| formula | symmetry | system | theory | remark | result | measured |
|---|---|---|---|---|---|---|
| As2 Ga1 Li1 Na2 | Cmce | (110) surface, 13.9 Å slab | DFT-LDA | - | ionisation energy 4.1 eV | - |
| LiCuS | P63/mmc | (11-20) surface, 5.8 Å film | revPBE+D3(BJ) | doubtful: it includes the strain energy of another functional's geometry | specific surface energy 1.1 J/m² | - |
| In2 S1 Se1 | Pmn2_1 | - | PET-MAD-S 1.6+D3(BJ) (machine-learned potential) | - | Voigt–Reuss–Hill shear modulus 20.74 GPa; E_VRH 51.54 GPa; highest Gamma-point phonon wavenumber of the calculated cell 311.6 cm⁻¹; ΔH_mix relative to InS (Pnnm) and InSe (Pnnm) 6.756 meV per atom; VRH Poisson's ratio 0.242; longitudinal sound velocity vl (polycrystalline) 3.299 km s⁻¹ | - |
| C1 N2 Nb3 | P-6m2 | neutral vacant niobium site (next to 3 C and 3 N), 24 atoms per supercell, pure elements as reference | DFT (PBE) | doubtful: it includes the strain energy of another functional's geometry | E_f 3.8 eV | - |
| Rh3Pb2S2 | R-3m | P substituting for S, 1 in 8 | r2SCAN meta-GGA | - | density of states within about 0.4 eV of the Fermi energy 0.447 states/eV per atom | - |
| Ag6 In1 Li1 S4 | I222 | - | LAK | doubtful: it includes the strain energy of another functional's geometry | ΔH_mix relative to Ag3LiS2 (Ibam) and Ag3InS2 (Ibam) 6.483 meV per atom | - |
| Cu1 O1 | P4_2/mmc | (101) surface, 10.3 Å slab | DFT (PBEsol) | - | density of states within about 0.2 eV of the Fermi energy 0.599 states/eV per atom | - |
| As3 Ge1 | Im-3m | - | MACE-MPA-0 (machine-learned potential) | - | formation energy from the elements 0.1 eV atom⁻¹ | - |
| Bi1 Li4 Nb2 O12 Ta1 | R3 | - | HSE06 hybrid DFT | doubtful: it includes the strain energy of another functional's geometry | ΔH_mix relative to Li2TaNbO6 (R3) and Li2BiNbO6 (R3) 1.432 meV per atom | - |
| B1 SrS | - | (110) surface, 8.5 Å slab | HSE06@PBE | - | ionisation energy 4.9 eV | - |
| BiSb3Se2Te4 | Pm | - | HSE06@PBE | - | calculated lowest direct bandgap 0.438 eV | - |
| Mo3 S4 Se2 | Cm | free-standing 2D crystal, 2L | r2SCAN+D3(BJ)-ATM | doubtful | ionisation energy 5.9 eV | - |
| θ-TaN | P-6m2 | at a (0001) biaxial strain of -1% | DFT (PBEsol) | - | density of states within about 0.4 eV of the Fermi energy 0.049 states/eV per atom | - |
| PdCoO2 delafossite | - | (11-20) surface, 5.6 Å slab | DFT-LDA | - | E_vac − EF 5.1 eV | PdCoO2 (R-3m): work function 7.8 eV (single crystal, (0001) face, scanning tunnelling microscopy) |
| Mg1 O2 Zn1 | P-4m2 | neutral vacant magnesium site, 64 atoms/cell | RPBE | - | calculated largest gap near EF 1.960 eV; calculated energy separation between the highest filled and lowest empty states 0.000 eV | Mg0.5Zn0.5O (alloy): band gap 4.5 eV (film, metastable solid solution) |
| Bi4 Mg1 O12 Zn1 | Pm | - | r2SCAN meta-GGA | - | electron effective mass 0.34 m_0 | - |
| Ga1 I4 Li1 | P-4m2 | - | PBE+D3(BJ) | - | volume per atom 34 Å^3/atom | - |
| Nb1 Se2 | P6_3/mmc | - | rVV10 | doubtful: it includes the strain energy of another functional's geometry | formation energy from the elements -0.8 eV atom⁻¹ | - |
| hydrophilite (CaCl2) | - | (010) surface, 9.7 Å slab | DFT (PBEsol) | - | ionisation energy 7.8 eV | - |
| NiPdSi | F-43m | (110) surface, 5.9 Å film | DFT (PBEsol) | - | E_vac − EF 4.8 eV | - |
| Ruddlesden-Popper Sr2TiO4 | I4/mmm | (001) surface, 18.8 Å slab | DFT (PBEsol) | - | ionisation energy 4.1 eV | - |
| Bi1 Sb1 Se1 Te2 | R3m | free-standing 2D crystal, 2L | r2SCAN meta-GGA | doubtful | E_vac − E_CBM 4.3 eV | - |
| Hf1 Ru1 | - | thin (110)-oriented layer, with a thickness of about 9 Å | PBE+SOC | - | E_vac − EF 4.0 eV | - |
| brucite (MgH2O2) | - | - | HSE06@PBE | - | calculated band gap Eg 6.3 eV | - |
| SnSi2Ge3 | Cm | neutral Si-on-Ge antisite (next to 1 Ge, 1 Si and 2 Sn), 36-atom cell, from the pure elements | TPSS | doubtful: it includes the strain energy of another functional's geometry | E_f 0.1 eV | - |
| Au2 Ti1 | - | thin (001)-oriented layer, thickness ~13 Å, Ag replacing the outermost Au atoms | DFT (PBEsol) | - | mean NN distance 2.792 Å; thickness t measured between outermost atomic centres 11.52 Å; distance from a substituted site to the nearest host atom in the film 2.861 Å | - |
| H4 Hf1 Ti1 | R-3m | zirconium incorporated on the hafnium sublattice, 25% Zr substitution | r2SCAN meta-GGA | - | density of states within about 0.4 eV of the Fermi energy 0.362 states/eV per atom | - |
| Cs1 H1 I1 K1 | P4mm | - | optB88-vdW | - | calculated largest gap near EF 3.237 eV; calculated energy separation between the highest filled and lowest empty states 3.237 eV | - |
| TaNbSi4 | P2 | W substituting for Nb (site 1 of 2), 1 in 6 | DFT (PBEsol) | - | lattice parameter along the a axis 4.750 Å; lattice parameter b 8.242 Å; c 6.553 Å; mean distance between the dopant and its 10 nearest neighbours 2.672 Å; relative change in mean atomic volume -0.632 % | - |
| Cd5 S1 Te4 | Cm | bismuth incorporated on the tellurium sublattice (site 1 of 4), 1-in-12 replacement | LAK | doubtful: the moment doesn't fit the electron count, so bands are partly filled on this k-mesh | total magnetic moment per cell 0.556 μB; maximum atom-resolved spin moment 0.229 μB | - |
| Cr1 Cs3 F12 V2 | Amm2 | - | DFT-LDA | - | density of states within about 0.4 eV of the Fermi energy 0.358 states/eV per atom; spin polarization near the Fermi level 99.94 %; maximum atom-resolved spin moment 2.366 μB | - |
| Mg1 N4 Si2 Zn1 | P2/m | - | DFT (PBE) | - | ΔH_mix relative to ZnSiN2 (R-3m) and MgSiN2 (R-3m) -6.078 meV per atom | - |